DFT results

* NaCo2As3O10 [P-1]: r²SCAN+U largest spin moment within a sphere 2.62 μB
* KAgF3 [Pnma]: r2SCAN largest spin moment within a sphere 0.46 μB, mean spin splitting in the top 1 eV of filled states 0.003 eV, mean spin splitting in the bottom 1 eV of empty states 0.00 eV, best other order less best altermagnet 1.7 meV per magnetic atom; vs experiment: ordered moment 0.47 μB (orthorhombic distorted perovskite, for Ag, 2 K, powder neutron diffraction)
* BaCoNiAs2 [I-4m2]: r2SCAN largest spin moment within a sphere 1.58 μB
* TlMnTiS3 [Cmcm]: r2SCAN largest spin moment within a sphere 3.79 μB
* Tl2Np2O7 [C2/m]: r²SCAN+U largest spin moment within a sphere 0.87 μB
* BaMn2PN [Cmcm]: r2SCAN largest spin moment within a sphere 3.32 μB, best other order less best altermagnet -152 meV per magnetic atom
* FeNi8B2 [C2/m]: r2SCAN largest spin moment within a sphere 3.17 μB
* Cr3GeN [P-421m]: r2SCAN largest spin moment within a sphere 2.51 μB, best other order less best altermagnet -117 meV per magnetic atom
* FrUBr6 [R-3m]: r²SCAN+U largest spin moment within a sphere 1.25 μB
* Ba2ReO5 [Pnma]: r2SCAN largest spin moment within a sphere 0.32 μB, best other order less best altermagnet -8.9 meV per magnetic atom
* FeRh4IrPt2 [P2/m]: r2SCAN largest spin moment within a sphere 3.32 μB
* SrCrTi(PO4)3 [R3c]: r²SCAN+U largest spin moment within a sphere 2.40 μB, mean spin splitting in the top 1 eV of filled states 0.004 eV, mean spin splitting in the bottom 1 eV of empty states 0.002 eV, best other order less best altermagnet 0.7 meV per magnetic atom
* MnZrSe3 [P21/m]: r²SCAN+rVV10 largest spin moment within a sphere 4.25 μB
* KMnVS3 [Cmcm]: r2SCAN largest spin moment within a sphere 3.64 μB, best other order less best altermagnet -52 meV per magnetic atom
* KNpCl5 [C2/c]: r²SCAN+U largest spin moment within a sphere 2.85 μB, mean spin splitting in the top 1 eV of filled states 0.018 eV, mean spin splitting in the bottom 1 eV of empty states 0.007 eV
* NiSn(PO4)2 [P21/m]: r²SCAN+U largest spin moment within a sphere 1.72 μB
* Cu3Mo2O9 [Pnma]: r²SCAN+U largest spin moment within a sphere 0.73 μB, mean spin splitting in the top 1 eV of filled states 0.004 eV, mean spin splitting in the bottom 1 eV of empty states 0.002 eV, best other order less best altermagnet -0.3 meV per magnetic atom; vs experiment: ordered moment 0.74 μB (for Cu, the largest of the copper sites' moments, at 1.6 K, by neutron diffraction, on a powder)
* Bi3CoO6 [Cmc21]: r²SCAN+U largest spin moment within a sphere 2.75 μB, best other order less best altermagnet -2.0 meV per magnetic atom
* Fe2RhCl8 [Cm]: r²SCAN+U+rVV10 largest spin moment within a sphere 3.84 μB
* VFe3Ni12 [P4/mmm]: r2SCAN largest spin moment within a sphere 3.24 μB
* MnPd4Au [Cmmm]: r2SCAN largest spin moment within a sphere 4.25 μB
* Tl2AgVCl6 [C2/m]: r²SCAN+U+rVV10 largest spin moment within a sphere 1.76 μB
* Ba4LuIr3O12 [R-3m]: r2SCAN largest spin moment within a sphere 0.45 μB
* CrFeCoGe [Imm2]: r2SCAN largest spin moment within a sphere 2.34 μB